First-principles data

r2SCAN run on SnHg2SiP4 (space group Ama2, no. 40) finished: total-energy difference E − E(ordered I-4) = 42.12 meV/atom
r2SCAN run on Pd9MnTa2 (space group I4/mmm, no. 139), uniaxially strained by -1.2% along [100] (remark: not the ground state) finished: cell parameter along the c axis = 23.69 angstrom, crystallographic density Dx = 12.66 g/cm^3, mean nearest-neighbour distance = 2.736 angstrom, minimum first-shell coordination distance d_min of Pd = 2.726 angstrom, maximum first-shell bond length around palladium = 2.828 angstrom, average lateral strain = 0.369 %
AK13 run on AuScBaTe3 (space group Cmcm, no. 63), -1.6% biaxial strain parallel to (001) finished: calculated Eg = 0.97 eV
r2SCAN run on SrCaPt2O6 (space group C2/m) finished: Debye temperature derived from elastic moduli = 437.3 K
r2SCAN run on Nb2Ta6Sc (space group P-3m1, no. 164), uniaxially strained by +2% along [11-20] finished: average lateral strain = -0.733 %
HSE06 run on Bi2SnHf6 (space group P-62m, no. 189), ordered, space group P-62m, 50% unlike pairs finished: mean density of states in a window of roughly ±0.4 eV centred on EF = 0.374 states/eV per atom
PBEsol run on RuTa7 (space group I4/mmm, no. 139) finished: cell volume per atom = 17.0 Å3/atom
SevenNet-0 (machine-learned potential) run on Al4PtRu3 (space group Pmmm, no. 47) finished: bulk elastic modulus = 181 GPa
r2SCAN run on C6H12Te2 (space group P-1, no. 2), at the lattice parameters of C6H12Se2 finished: conduction-band effective mass = 1.55 m_e
SG4 run on BiBaCs (space group P4/nmm, no. 129), at 3 GPa finished: calculated lowest direct band-gap energy E_dir = 0.618 eV
rVV10 run on C8H7NO2 (space group P2_1, no. 4), at 0.5 GPa finished: cell volume per atom = 9.0 Å3/atom; vs lab value: C8H7NO2 (P21) at ambient pressure: volume 9.86 Å³/atom (110 K, diffraction)
LDA run on AuZrMg (space group P-62m, no. 189), at the lattice parameters of MgZrPd finished: calculated Eg = 0.00 eV